Simulation summary

hafnium gold chloride HfAuCl6 (P-1) by rVV10 → volume 25.2 Å3/atom
Hf-Rh-Zn-Ga compound Hf3Rh6ZnGa2 (Immm) by PET-MAD-S 1.6 (machine-learned potential) → volume 15.3 Å3/atom
ordered Al2Se1.5S1.5 (Cm), uniaxial [001] strain of +1% by HSE06+D3(BJ) → volume 20.4 Å3/atom
cesium gold selenide CsAuSe3 (C2/c) by PET-OMat-S (machine-learned potential) → volume 34.7 Å3/atom [experiment: volume = 31.67 Å³/atom (diffraction)]
Tl2Au2Se3S (Amm2), uniaxial [010] strain of +2.4% by HISS → volume 27.6 Å3/atom
GaAlAsBi (P3m1) by r²SCAN → volume 27.1 Å3/atom
ordered Sr0.5Ca0.5S (P4/mmm), +1.5% biaxial strain parallel to (001) by PET-MAD-S 1.6 (machine-learned potential) → volume 26.2 Å3/atom
Ca-Ag-Ga compound Ca2AgGa (Fm-3m) by HSE12s → volume 25.8 Å3/atom
ordered K0.5Na1.5S (P-4m2) by PBEsol → volume 25.6 Å3/atom
In2Al3As2Sb3 (R3m), -4.5% biaxial strain parallel to (0001) by optB86b-vdW → volume 27.6 Å3/atom
yttrium gallium arsenide Y4GaAs5 (Imm2) by r²SCAN → volume 31.4 Å3/atom
sodium actinium yttrium sulfide Na2AcYS4 (P2/m) by HSE06 → volume 25.1 Å3/atom
beta-SrGeP2O8, uniaxial [010] strain of +1% by r²SCAN → volume 12.2 Å3/atom [experiment: unstrained SrGeP2O8 (C2/c): volume = 12.17 Å³/atom (293 K, diffraction)]
Pt-Cu-Al compound Pt2CuAl6 (P-3m1) by HSE06 → volume 16.8 Å3/atom
lutetium copper germanide LuCuGe (P6_3mc) by HISS+SOC → volume 17.9 Å3/atom
lead zinc tin telluride Pb2ZnSnTe4 (P4mm) by vdW-DF3-opt2 → volume 31.4 Å3/atom
Lu2In (P63/mmc) by r²SCAN → volume 25.9 Å3/atom
cubic double perovskite Sr2AlTaO6, uniaxial [001] strain of -2.4% by ωB97X → volume 11.9 Å3/atom
orthorhombic SiS2, uniaxial [010] strain of -0.75% by SevenNet-l3i5+D3(BJ) (machine-learned potential) → volume 23.2 Å3/atom [experiment: unstrained SiS2 (Ibam): volume = 24.65 Å³/atom (diffraction)]
In2AlGaN3As (Pm) by LDA → volume 15.2 Å3/atom
ordered Si0.5Sn0.25Ge0.25 (Cc), uniaxial [001] strain of -1% by LDA → volume 22.8 Å3/atom
Hf-Ti-Al compound Hf2Ti2Al3 (P6/mmm) by PET-OMat-S (machine-learned potential) → volume 17.8 Å3/atom
In4N3Sb (Pmm2) by PBEsol → volume 18.9 Å3/atom
Zn-Nb-Pt compound ZnNbPt2 (P4/mmm) by PET-OMAD-S (machine-learned potential) → volume 14.9 Å3/atom